Computed values

Tl2LiBiCl6 (P4/mmm) / GGA-PBEsol (remark: without LO-TO splitting) / highest zone-center phonon: 258 cm⁻¹
trigonal lanthanum yttrium oxide (#156), +3% biaxial strain in the (0001) plane, other dimensions held / PET-MAD-S 1.6 (machine-learned potential) (remark: without LO-TO splitting) / highest zone-center phonon: 471 cm⁻¹
tetragonal HgNa2O2 (#139), +2.4% shear strain between [100] and [001] / PET-OMat-S (machine-learned potential) (remark: without LO-TO splitting) / highest zone-center phonon: 611 cm⁻¹
HfSiC2 (P63mc) / GGA-PBEsol (remark: without LO-TO splitting) / highest zone-center phonon: 817 cm⁻¹
cubic AlFeBi2O6 (#225) / PET-OMat-S (machine-learned potential) (remark: without LO-TO splitting) / highest zone-center phonon: 760 cm⁻¹
cuprite (copper(I) oxide), +4.5% uniaxial strain along [110] / GGA-PBE (remark: without LO-TO splitting) / highest zone-center phonon: 609 cm⁻¹; vs experiment: unstrained Cu2O (Pn-3m): highest zone-centre phonon 79 meV (Γ4- (Γ15-) mode)
trigonal ScAuSe2 (#156), +2.4% biaxial strain in the (11-20) plane / PET-OMAD-S (machine-learned potential) (remark: without LO-TO splitting) / highest zone-center phonon: 292 cm⁻¹
Cd2SSe, sheet, on the lattice of Sn2SSe / GGA-PBEsol (remark: without LO-TO splitting) / highest zone-center phonon: 268 cm⁻¹
lead monoxide, two-dimensional (2D) nanosheet, +1.5% biaxial strain in its plane / GGA-PBE (remark: without LO-TO splitting) / highest zone-center phonon: 436 cm⁻¹
CuAu-ordered copper indium sulfide, -1% uniaxial strain along [100] / GGA-PBEsol (remark: without LO-TO splitting) / highest zone-center phonon: 305 cm⁻¹; vs experiment: unstrained CuInS2 (I-42d): highest zone-centre phonon 328 cm⁻¹ (infrared spectroscopy)
tetragonal Al2AgCo (#123) / GGA-PBEsol (remark: without LO-TO splitting) / highest zone-center phonon: 354 cm⁻¹
monoclinic SnSi3O8 (#5) / SevenNet-l3i5+D3(BJ) (machine-learned potential) (remark: without LO-TO splitting) / highest zone-center phonon: 1116 cm⁻¹
cubic rubidium hexabromotellurate (#225), on the lattice of Rb2TeCl6 / PET-OMat-S (machine-learned potential) (remark: without LO-TO splitting) / highest zone-center phonon: 202 cm⁻¹
pyrite-type ruthenium diselenide / optB88-vdW (remark: without LO-TO splitting) / highest zone-center phonon: 266 cm⁻¹
B2 NiAl (Pm-3m) / GGA-PBE (remark: without LO-TO splitting) / highest zone-center phonon: 290 cm⁻¹
cubic nickel disilicide (#225) / vdW-DF-cx (remark: without LO-TO splitting) / highest zone-center phonon: 332 cm⁻¹